Simulation summary

Al3Cu2CoZrSc2 (010) surface (#38), slab thickness = 22.6 Å; DFT-HSE06; DOS near EF (about ±0.2 eV) 0.596 states/eV per atom
CoC4N2H8O4 (#12); HSE06+D3; lattice parameter along the a axis 7.619 Å; b lattice parameter 8.231 Å; c 5.515 Å; density ρ 2.098 g/cm^3; average nearest-neighbor distance ⟨dNN⟩ 1.173 Å; lattice parameter β (conventional cell) 108.6 deg [measured: a = 7.657, b = 8.355, c = 5.497 Å (single crystal, 293 K, single-crystal X-ray diffraction, on the paper's own axes)]
Al2Hg2Au3AgSc8 (#8); PET-MAD-S 1.6 (machine-learned potential); E_form -0.6 eV/atom
Ru2CaP2 (#139), neutral C in an interstitial position (C_{i}), simulation box of 25 atoms; DFT-r2SCAN; maximum displacement of a host atom from its unrelaxed position 0.335 Å
CrIn2ScO6 (#146); DFT-PBEsol; single-crystal elastic constant C44 83.80 GPa; maximum local spin moment 2.503 μB; Poisson's ratio νH in the Hill approximation 0.314; vL (polycrystal) 6.841 km s⁻¹; S-wave velocity of the polycrystalline material 3.562 km s⁻¹; elastic Debye temperature θD 525.6 K
ZnTi2Ge3, slab model of the (110) surface, film thickness ~8 Å, plane indexed on the ordered lattice, Hf replacing the outermost Ti atoms; DFT-PBEsol; average nearest-neighbor distance ⟨dNN⟩ 2.566 Å; separation of the outermost nuclei along the surface normal 7.459 Å; distance from a substituted site to the nearest host atom in the film 2.572 Å
SnSc6MgN8 (#111); DD-r2SCANH; computed largest gap near EF 3.487 eV; computed E_gap (HOMO-LUMO) 3.487 eV
PtMnSe3S (#6); DFT-r2SCAN; maximum local spin moment 3.355 μB
Pt3Co4 (#139); PBEsol+DMFT; maximum PM-phase persistent d-shell moment 1.233 μB; max. d-shell μ_inst 1.781 μB; quasiparticle mass enhancement 3.024
Y3Sb2Se (#164), Se-site I (ISe), 1 of 4 replaced; TM; DOS near EF (about ±0.4 eV) 0.368 states/eV per atom
SrCrMn2F8 (Cmmm), (100) surface, 7.0 Å film; DFT-PBEsol (remark: not the ground state); ionization potential (IP) 3.8 eV
Al3CuTi2 (#156), neutral Ti-site vacancy (VTi) (next to 6 Al and 6 Ti), 24-atom host supercell, chemical potentials taken from the elemental phases; OFR2 (remark: doubtful: it includes the strain energy of another functional's geometry); formation enthalpy 2.3 eV